DFT results

1. In3GaAl2Sb6 (C222): AM05 (remark: doubtful: the gap is so narrow that the bands may be inverted) hole conductivity effective mass (directional harmonic mean) 0.046 m_e
2. chalcopyrite silver aluminum diselenide, ε_[001] = -0.5%, uniaxial: HSE03 theoretical direct gap Eg,dir 2.126 eV, median of the optical transition energies 6.264 eV; vs experiment: unstrained AgAlSe2 (chalcopyrite, I-42d): band gap 2.55 eV
3. A15 Nb3Pt: DFT (r2SCAN) DOS near EF (about ±0.2 eV) 1.282 states/eV per atom
4. Zr4Mo4SiGe3 (Pm): BLYP theoretical electronic band gap 0.00 eV
5. TiSiP (P4/nmm): PBEsol+DMFT maximum dynamically screened moment of a d shell in the paramagnetic state 0.040 Bohr magnetons, maximum equal-time d-shell moment 1.603 Bohr magnetons, quasiparticle mass renormalization 1.074
6. CuAuAl2Se4 (I-4), at 2 GPa: DFT (r2SCAN) hole conductivity effective mass (directional harmonic mean) 0.481 m_e
7. 1T-VSeS (P3m1): SCAN DOS near EF (about ±0.2 eV) 0.806 states/eV per atom, ⟨vF⟩ 2.792 10⁵ m/s
8. CCl2F2 (Fdd2), at 2 GPa: HSE06+BSE (remark: doubtful: the result may have an error that comes from the set-up or the analysis) lowest optically allowed excitonic transition energy 5.074 eV
9. TiPdGe (Pnma): TPSS DOS near EF (about ±0.4 eV) 0.474 states/eV per atom
10. PbCd3S4 (Pm): PET-OMat-S+D3(BJ) (machine-learned potential) lowest ω_opt(Γ) (< 0 if imaginary) 24.92 cm^-1
11. In3GaTe2S2 (F222): DFT (r2SCAN) (remark: doubtful: the gap is so narrow that the bands may be inverted) hole conductivity effective mass (directional harmonic mean) 0.336 m_e
12. PdAlF6 (C2/m): mTASK (remark: doubtful: the average over energy may be far from the value at the Fermi level itself, and can even change the other way) DOS near EF (about ±0.2 eV) 0.678 states/eV per atom
13. Hf2ZrNbS8 (P3m1), ε_[1-100] = +0.8%, uniaxial: rev-vdW-DF2 DOS near EF (about ±0.4 eV) 0.241 states/eV per atom, strain energy 0.539 meV atom⁻¹, σ (uniaxial, tension positive) 1.070 GPa
14. C12H6N2O2S2 (P2_1/c), at a pressure of 2 GPa: HSE06+D3(BJ) (remark: doubtful) hole conductivity effective mass (directional harmonic mean) 4.777 m_e
15. Au3Cd (I4/mmm), ε_[110] = -2%, uniaxial: DFT (PBEsol) V/N 17.4 Å³ per atom; vs experiment: unstrained Au3Cd (P4/mmm): volume 17.46 Å³/atom (diffraction)
16. MgCdZn2O4 (R3m), biaxially strained by +3% in the (11-20) plane, cell otherwise fixed: DFT (r2SCAN) conduction-band effective mass 0.20 m_e
17. CoNiAgAl3 (P4mm): PBEsol+SOC (remark: doubtful: it includes the strain energy of another functional's geometry) ΔE relative to the I4/mmm ordered structure (100% unlike pairs) -13.20 meV atom⁻¹
18. YScGa2N4 (R3m): DFT (r2SCAN) ρ_calc 6.090 g/cm³, mean NN distance 2.216 angstrom, a-axis lattice constant 3.185 angstrom, lattice constant c 61.32 angstrom, ⟨d⟩ from the Ga site to its 6 NNs 2.187 angstrom
19. Ag4Au5Cu (P2/m): DFT (PBEsol) V/N 16.3 Å³ per atom
20. Ag2PtF6 (P-3m1): HSE06@PBE theoretical direct gap Eg,dir 3.987 eV
21. Ba2Zn2PBiO (Cm): DFT (r2SCAN) formation energy -1.24 eV per atom
22. Au2CuIn (Fm-3m): DFT (r2SCAN) DOS near EF (about ±0.2 eV) 0.252 states/eV per atom, ⟨vF⟩ 13.94 10⁵ m/s
23. rhombohedral bismuth (R-3m), sheared by +1.5% between the [1-100] and [11-20] axes: MACE-MPA-0 (machine-learned potential) strain energy 0.343 meV atom⁻¹, shear stress 0.202 GPa
24. V3CuN (Pm-3m): DFT (PBEsol) K0 235 GPa